Simulation summary

Q: What does GGA-PBEsol give for gallium incorporated on the tin sublattice (next to 2 S and 4 Se) in Pb$_5$Sn$_3$SSe$_7$ (Pm) (1 of 6 replaced)?
A: The computed HOMO-LUMO gap is 0.000 eV.

Task: estimate the r²SCAN result for a film, in (110) orientation, of Ir$_4$Rh$_4$Ni (around 11 Å in thickness, indices relative to the ordered structure's axes).
Answer: mean density of states in a window of roughly ±0.2 eV centred on E$_F$ 1.235 states/eV per atom

Task: estimate the HSE result for nitrogen incorporated on the oxygen sublattice (site 4 of 4) in ordered Mg$_{0.25}$Zn$_{0.75}$O (Pm) (N doping level: 12.5%) (remark: doubtful).
Answer: computed maximum gap around the Fermi energy 1.054 eV
Experiment gives Mg0.25Zn0.75O (alloy, wurtzite, P63mc) a band gap of 3.8 eV (film, 300 K, optical absorption).

Task: estimate the GGA-PBEsol result for LaRhPdP$_2$ (P4/nmm).
Answer: K$_0$ 157 GPa

Task: estimate the optB86b-vdW result for Pb3SSeTe (C2/m).
Answer: m$_h$* (harmonic average over directions) 0.141 m_e

Task: estimate the HSE result for the (100) BaInP surface (Pnma) (3.8 Å thick film).
Answer: computed band gap 0.70 eV

Task: estimate the GGA-PBEsol result for a neutral Al vacancy in InGaAl2N4 (I-42m) (32-atom cell, from the pure elements).
Answer: E$_f$ 8.96 eV

Task: estimate the GGA-PBEsol result for the (010) K$_2$PdF$_3$Br surface (Amm2) (14.8 Å thick film).
Answer: CBM depth below vacuum 3.75 eV

Q: What does EAM (force field) give for Co2Pd2Ni3 (Imm2)?
A: The mean atomic volume is 12.3 A^3/atom.

Task: estimate the GGA-PBEsol result for ordered Sc$_{0.2}$Al$_{0.8}$N (Cm).
Answer: computed maximum gap around the Fermi energy 2.853 eV and computed HOMO-LUMO gap 2.853 eV
Experimentally, Sc0.2Al0.8N (wurtzite, P63mc) has a band gap of 5.4 eV (film, optical absorption).

Task: estimate the AM05 result for Ba4BiSe2 (I41/amd) (remark: doubtful: the average over energy may be far from the value at the Fermi level itself, and can even change the other way).
Answer: mean density of states in a window of roughly ±0.4 eV centred on E$_F$ 0.641 states/eV per atom

Task: estimate the GGA-PBEsol result for niobium incorporated on the lead sublattice in galena (lead monosulfide) (1 of 16 replaced) (remark: doubtful).
Answer: substitutional energy 1.20 eV

Task: estimate the HSE result for a (110) film of CaLaS2 (about 12 Å thick ({100} on the underlying cubic axes), with Pb for the outermost Ca).
Answer: workfunction 1.88 eV

Task: estimate the HSE result for a nanosheet of TlGeF$_2$Br (P2$_1$/m) (number of layers: 2).
Answer: ionization energy 6.36 eV

Q: What does LDA give for a nanosheet of WSSe (Pnnm) (number of layers: 3)?
A: The CBM depth below vacuum is 4.10 eV.

Task: estimate the r²SCAN result for the neutral cadmium vacancy (site 4 of 4) in ordered Mg$_{0.25}$Cd$_{0.5}$Zn$_{0.25}$O (Cm) (supercell of 32 atoms).
Answer: average outward movement of the atoms coordinating the defect site 0.096 angstrom and maximum change in position of a host atom 0.189 angstrom